Computed values

CdSnS3 (space group R-3) | MACE-MPA-0 (machine-learned potential) | atomic volume 22.7 Å³/atom
LaLuY2O6 (space group P3m1) | PBE | atomic volume 14.2 Å³/atom
delafossite CuInO2 (space group R-3m) | PBEsol | atomic volume 13.6 Å³/atom [experiment: volume 13.60 Å³/atom (diffraction)]
PdPt3Hg2Te6 (space group P-3m1) | PET-OMat-S (machine-learned potential) | atomic volume 25.5 Å³/atom
TiNiGe2 (space group Pmn21) | SevenNet-0 (machine-learned potential) (remark: doubtful: it relaxed to a cell whose proportions differ from the given one's by over 8%) | atomic volume 14.8 Å³/atom
HfZrO4 (space group P21) | LDA | atomic volume 11.2 Å³/atom
BaSr (space group Pm-3m) | r2SCAN | atomic volume 60.6 Å³/atom
W2SnMoS8 (space group Pmm2) | r2SCAN+D3(BJ)-ATM | atomic volume 19.4 Å³/atom
Al6As4SbP (space group C222) | PET-MAD-S 1.6+D3(BJ) (machine-learned potential) | atomic volume 23.2 Å³/atom
Li3Bi (space group P63/mmc) | PBEsol | atomic volume 20.8 Å³/atom
Sc3AlN4 (space group C2/m) | PET-MAD-S 1.6 (machine-learned potential) | atomic volume 10.6 Å³/atom
Cs3Mg3Br7Cl2 (space group C2/m) | SevenNet-0 (machine-learned potential) | atomic volume 33.1 Å³/atom